Calculated properties

hexagonal La2O3; vdW-DF-cx; aggregate shear modulus 44.8 GPa; isotropic Young's modulus 120 GPa; Poisson coefficient ν in the isotropic approximation 0.338; C11 214 GPa; C12 130 GPa; C13 87.0 GPa
monoclinic O49W18; BLYP; atomic volume 14 A^3/atom [experiment: volume 13.13 Å³/atom (diffraction)]
K2WO4 (potassium tungsten oxide) [C2/m]; HSEsol; unit cell dimension a 12.289 angstrom; lattice parameter b 6.087 angstrom; c-axis lattice parameter 7.493 angstrom; angle between the a and c axes 116.05 degrees [experiment: a = 12.39, b = 6.105, c = 7.56 Å (crystal structure determination, on the paper's own axes)]
α-Co2O4Si; HSEsol; C33 324 GPa; C44 72.5 GPa; C66 57.8 GPa
alpha-CoI2 [P-3m1]; r2SCAN+rVV10; unit cell dimension a 4.013 angstrom; c-axis lattice parameter 6.579 angstrom [experiment: a = 3.96, c = 6.65 Å (CdI2 type)]
inverse spinel CuFe2O4 [Imma]; PBE+D3 (remark: D3 may have made this false); unit cell dimension a 5.730 angstrom; lattice parameter b 5.762 angstrom; c-axis lattice parameter 8.847 angstrom
jeppeite (K2O13Ti6), on the r2SCAN structure; PBE0; calculated band gap 5.3 eV [experiment: band gap 3.5 eV (powder)]
C15 NbCo2 [Fd-3m]; revTPSS; spin magnetic moment of Nb 0.04 μB; spin magnetic moment of Co 0.27 μB
Bi2CdS4 (bismuth cadmium sulfide) [C2/m]; r2SCAN meta-GGA; E_form -0.5 eV/atom
AlN (aluminum nitride); r2SCAN meta-GGA (remark: the highest polar mode's); zone-centre transverse optical phonon frequency 677 cm^-1 [experiment: zone-centre TO phonon 673 cm⁻¹ (wurtzite, E1)]
Bi2I4O13 [P212121]; MS2; E_form -0.6 eV/atom
GaNTi2 MAX phase; optB86b-vdW; aggregate shear modulus 113 GPa; isotropic Young's modulus 277 GPa; Poisson coefficient ν in the isotropic approximation 0.221; C11 310 GPa; C12 83.0 GPa; C13 104 GPa
AlC3Nb4 MAX phase; rVV10; C33 335 GPa; C44 157 GPa; C66 142 GPa
CrCl2 (chromium chloride) [Pnnm]; optB86b-vdW; atomic volume 22 A^3/atom [experiment: volume 22.88 Å³/atom (diffraction)]
tetragonal BiIO; RPBE (remark: it relaxed far from the starting structure); atomic volume 32 A^3/atom [experiment: volume 24.16 Å³/atom (diffraction)]
epsilon-FeSi, on the r2SCAN structure; RPA; atomization energy per atom 4.63 eV/atom
AgBiCl6Cs2 double perovskite; MS2; E_form -1.4 eV/atom
GaSb (gallium antimonide); PET-OMAD, harmonic, on a structure that the potential relaxed and DFT didn't; zone-centre transverse optical phonon frequency 214 cm^-1 [experiment: zone-centre TO phonon 230 cm⁻¹ (zincblende)]
CsErZnTe3 [Cmcm]; BEEF-vdW; unit cell dimension a 4.448 angstrom; lattice parameter b 17.388 angstrom; c-axis lattice parameter 11.742 angstrom [experiment: a = 4.36, b = 16.706, c = 11.534 Å (153 K, diffraction, on the paper's own axes)]
B33 NiZr; DFT (PBE); unit cell dimension a 3.301 angstrom; lattice parameter b 10.001 angstrom; c-axis lattice parameter 4.075 angstrom [experiment: a = 3.268, b = 9.937, c = 4.101 Å (diffraction, on the paper's own axes)]
rock salt CrN [Fm-3m]; DFT (PBEsol); aggregate shear modulus 152 GPa; isotropic Young's modulus 387 GPa; Poisson coefficient ν in the isotropic approximation 0.268 [experiment: Young's modulus 400 GPa (298 K); CrN (Fm-3m): Poisson's ratio 0.22 (film)]
Re2Al intermetallic [I4/mmm]; RPBE; atomic volume 15 A^3/atom
CuHgO6Se2 [P21/c]; r2SCAN+D3; atomic volume 14 A^3/atom [experiment: volume 14.51 Å³/atom (293 K, diffraction)]
spinel Co2O4Zn; r2SCANh; atomic volume 9 A^3/atom